1. MnAlSn in Pnma, +0.8% (001) biaxial strain: r2SCAN (remark: without LO-TO splitting) highest Γ-point phonon frequency 386 cm^-1
2. ZrTiVS<sub>6</sub> in P3m1: MGGAC N(E) within ~0.2 eV of E<sub>F</sub> 0.211 states/eV per atom, electron spin polarization in an energy window around E<sub>F</sub> 92.32 %, largest local magnetic moment (spin contribution) 1.311 μ_B
3. Ca<sub>3</sub>MgPSbI<sub>2</sub> in Pm, fixed Ca<sub>3</sub>MgPAsI<sub>2</sub> cell: DSH calculated band gap 1.49 eV
4. Nb<sub>3</sub>As in Pm-3n: WC cell volume per atom 16.5 Å3/atom [measured: Nb3As (P42/n): volume = 17.22 Å³/atom (diffraction)]
5. ScBiO<sub>3</sub> in Cc: HSE06+BSE real part of the complex refractive index at 589 nm with excitonic effects 2.553
6. LuScIn<sub>4</sub>S<sub>8</sub> in C2/m: PET-MAD-S 1.6 (machine-learned potential) Hill-averaged shear modulus G<sub>H</sub> 16.36 GPa, Hill Young's modulus E<sub>H</sub> 44.91 GPa, highest zone-center phonon frequency of the computed cell 299.5 cm^-1, ΔE<sub>mix</sub> vs. Imma ScIn<sub>2</sub>S<sub>4</sub> and Imma LuIn<sub>2</sub>S<sub>4</sub> 1.465 meV per atom, Poisson's ratio (Hill) 0.372, polycrystalline longitudinal sound velocity 4.180 km s⁻¹
7. RbCu<sub>2</sub>AgTeSe in Cm: DD-r2SCANH calculated band gap 2.98 eV
8. TiTaSb in I4/mmm: PBEsol cell volume per atom 19.0 Å3/atom